Calculated properties

Crystal, Space group, observed, Theory, Volume per atom [Å³/atom]
FeB-type hafnium monosilicide, -, volume 16.97 Å³/atom (diffraction), PBE, 17
dhcp Al, P63/mmc, Al (Fm-3m): volume 16.60 Å³/atom (diffraction), EAM (force field), 17
hexagonal Sn₂SbBr, No. 187, -, PET-OMAD-S (machine-learned potential), 31
ferroelectric LiNbO3, R3c, "volume 10.63 Å³/atom (293 K, diffraction)", vdW-DF2, 11